DFT-PBEsol predicts that Ga3AlP2As2 in No. 160 has an atomic volume of 21.4 Å³ per atom.

SevenNet-l3i5 (machine-learned potential) gives Li2InBiCl6 in No. 148 an atomic volume of 29.7 Å³ per atom.

OFR2 gives Ba2HfSe4 in No. 139 an atomic volume of 30.2 Å³ per atom.

DFT-PBEsol predicts that Ag3InGa2Te6 in No. 5 has an atomic volume of 30.9 Å³ per atom.

DFT-HSE06 predicts that Nb2Ru in No. 164 has an atomic volume of 16.1 Å³ per atom.

SOGGA gives ZrNiCuSi2 in I-4m2 (+2.4% uniaxial strain along [100]) an atomic volume of 13.7 Å³ per atom.

DFT (LDA) predicts that Sn2PtSe6 in No. 162 (ε_biax = -0.75% in the (0001) plane) has an atomic volume of 23.3 Å³ per atom.

PET-OMat-S (machine-learned potential) predicts that Hg6S3Se2Te in P31m has an atomic volume of 29.9 Å³ per atom.

AM05 predicts that C49 hafnium disilicide in No. 63 has an atomic volume of 15.8 Å³ per atom. In the lab, HfSi2 (Cmcm) shows a volume of 16.23 Å³/atom (diffraction).

DFT (LDA) gives ZrHfS3Te in No. 156 an atomic volume of 23.1 Å³ per atom.

DFT-PBEsol gives V2O5 in Cc an atomic volume of 17.7 Å³ per atom. Experiment gives V2O5 (Pmmn) a volume of 12.80 Å³/atom (292 K, diffraction).

DFT-r2SCAN gives Ba4Pt2ZnCuSb4 in No. 44 an atomic volume of 30.1 Å³ per atom.

DFT-PBEsol predicts that Ru4CN2O in No. 10 has an atomic volume of 9.9 Å³ per atom.

HSE06+D3(BJ) predicts that Zr2SiAsTe2 in No. 115 (ε_biax = +1.5% in the (001) plane) (remark: doubtful: it relaxed to a cell whose proportions differ from the given one's by over 8%) has an atomic volume of 20.9 Å³ per atom.

DFT-r2SCAN gives Y3PdAg2 in No. 123 an atomic volume of 23.0 Å³ per atom.

WC gives MgCdSe2 in P-4m2 (-1.2% biaxial strain in the (001) plane) an atomic volume of 26.9 Å³ per atom.

MACE-MPA-0 (machine-learned potential) predicts that TiAuNiAl in F-43m has an atomic volume of 14.8 Å³ per atom.

DFT-HSE06 gives famatinite In0.25Ga0.75As (external pressure of 3 GPa) an atomic volume of 23.3 Å³ per atom.

PET-OMAD-S (machine-learned potential) gives MgGa2PbN4 in I-42m an atomic volume of 13.1 Å³ per atom.

DFT-PBEsol gives Pb3HgSe3Te in No. 160 an atomic volume of 28.0 Å³ per atom.

DFT-r2SCAN predicts that HfTi2SiC4 in No. 156 has an atomic volume of 13.0 Å³ per atom.

PET-OMAD-S (machine-learned potential) gives Nb2GaC (niobium gallium carbide) in No. 160 an atomic volume of 14.2 Å³ per atom.

DFT-PBEsol predicts that ordered Sr0.5Ca0.5F2 in No. 123 has an atomic volume of 14.6 Å³ per atom.

PET-OMat-S (machine-learned potential) predicts that YBiO4 in No. 15 has an atomic volume of 13.6 Å³ per atom.